Computed values

## zircon lutetium vanadate, neutral vacancy on the lutetium sublattice (v_Lu), 36-atom supercell, referenced to the pure elements
r2SCAN results
E_form: 16.65 eV

## Mo4S5Se3 in No. 156, neutral sulfur-on-molybdenum antisite defect (S_Mo) (site 4 of 4), supercell of 36 atoms
LDA results
calculated energy gap between occupied and unoccupied states: 0.000 eV

## rock-salt lead monotelluride in No. 225
r²SCAN+rVV10 results
atomic volume: 34.2 Å^3/atom
observed: volume = 33.61 Å³/atom (298 K, diffraction)

## HfGe5N8 in I-4, neutral H interstitial, 28-atom cell, from the pure elements
PBE results
remark: doubtful: it includes the strain energy of another functional's geometry
E_form: 0.91 eV

## Y2BiO2 in No. 139
RPBE results
density of states N(E) averaged over approximately EF ± 0.4 eV: 0.126 states/eV per atom

## Sc8Cu3AgAl4 in No. 221
LDA results
density of states N(E) averaged over approximately EF ± 0.4 eV: 0.830 states/eV per atom

## Pd2GeSi(1 0 0) in No. 31, 6.9 Å thick film
PBEsol results
work function: 4.53 eV

## aluminium nitride
PW91 results
calculated largest spacing between adjacent energy levels near the Fermi level: 4.064 eV
calculated energy gap between occupied and unoccupied states: 4.064 eV
observed: band gap = 6.0 eV (direct)

## Zr2W2C3 in R3m
vdW-DF-C09 results
density of states N(E) averaged over approximately EF ± 0.4 eV: 0.387 states/eV per atom

## Li8SiGeO8 in Amm2
SevenNet-0+D3(BJ) (machine-learned potential) results
E_f: -2.30 eV atom⁻¹

## Na6SiTe in No. 187
PBE results
calculated band gap: 0.00 eV

## TaMo2ReS4Te4 in No. 6
PBE+D3(BJ) results
density of states N(E) averaged over approximately EF ± 0.4 eV: 0.321 states/eV per atom
ΔE_mix vs. Pm Mo3ReS4Te4 and Pm Ta3ReS4Te4: -19.96 meV atom⁻¹

## Sc3InN4 in No. 139, neutral vacancy on the scandium sublattice (V_Sc) (site 1 of 2), supercell of 32 atoms
PBEsol results
average outward breathing displacement of the defect's nearest neighbours: 0.136 Å
maximum atomic displacement in the host lattice: 0.171 Å

## cubic zirconium oxide sulfide(0 0 1), 5.7 Å thick film
PBEsol results
electron affinity χ: 3.21 eV

## rhombohedral graphite (carbon), two-dimensional crystal, 4-layer
rVV10 results
remark: doubtful
work function: 4.33 eV
observed: C (graphene monolayer, P63/mmc): work function = 4.4 eV (monolayer, UPS)

## Ga3Al2AsSb4 in Imm2, (100) surface, 4.3 Å film
PBEsol results
ionisation energy: 4.94 eV

## Y2BNBr2 in Cm
PBE+D3(BJ) results
E_f: -1.50 eV atom⁻¹

## MnZn in Pm-3m, (110) surface, 8.3 Å film
PBEsol results
density of states N(E) averaged over approximately EF ± 0.2 eV: 0.925 states/eV per atom
DOS spin polarization near EF: -59.07 %
highest spin moment of any atom: 3.305 Bohr magnetons

## AgCu2(11-20) in No. 164, 6.7 Å thick film
r2SCAN results
work function: 4.19 eV

## CaSiGe in No. 160
r2SCAN results
density of states N(E) averaged over approximately EF ± 0.4 eV: 0.221 states/eV per atom
ΔE_mix vs. R-3m CaSi2 and R-3m CaGe2: 11.62 meV atom⁻¹

## FeOCl-type TiNI, neutral I-on-Ti antisite, 24-atom cell
vdW-DF-C09 results
remark: doubtful
net spin magnetization integrated over the cell: 0.004 Bohr magnetons
highest spin moment of any atom: 0.001 Bohr magnetons

## GeSi2N4 in P21/m, (010) surface, 5.9 Å film
HSE06 results
electron affinity χ: 4.06 eV

## ZrTi2TaSi8 in No. 25
MACE-MPA-0 (machine-learned potential) results
K0: 153 GPa

## LiGe2N3 in No. 36, indium-for-germanium substitution (In_Ge), sublattice concentration 1/12
r2SCAN results
net spin magnetization integrated over the cell: 1 Bohr magnetons
highest spin moment of any atom: 0.545 Bohr magnetons

## NbInN2 in No. 123
PET-OMAD-S (machine-learned potential) results
remark: doubtful: the cell and its end members may not have kept one structure
ΔE_mix vs. Fm-3m InN and Fm-3m NbN: 269.2 meV atom⁻¹

## MnP-type NiSi in Pnma
r²SCAN+rVV10 results
density of states N(E) averaged over approximately EF ± 0.4 eV: 0.251 states/eV per atom

## K2Na2Pb2PN3 in No. 42
PBE results
calculated band gap: 0.00 eV

## GaAlSb2 in P-4m2, (100) surface, 19.6 Å film
PBEsol results
ionisation energy: 4.65 eV

## MoSSe in No. 187, arsenic-for-selenium substitution (As_Se), sublattice concentration 1/8
HSE03 results
calculated largest spacing between adjacent energy levels near the Fermi level: 0.421 eV
calculated energy gap between occupied and unoccupied states: 0.000 eV
observed: MoSSe (P3m1): optical gap = 1.68 eV (film, 1 layer, photoluminescence)

## LaPt2GeSi in No. 129
MACE-MPA-0 (machine-learned potential) results
atomic volume: 19.2 Å^3/atom

## rock-salt lithium bromide
RPBE+D3 results
average high-frequency dielectric constant: 3.365
static refractive index n(0) averaged over directions: 1.835
refractive index difference ne − no: 0.000
observed: electronic permittivity = 3.16, refractive index = 1.784 (at 589.3 nm)

## In8AlGaP6As4 in No. 1
PBE results
average bond length from Al to its 4 closest atoms: 2.465 Å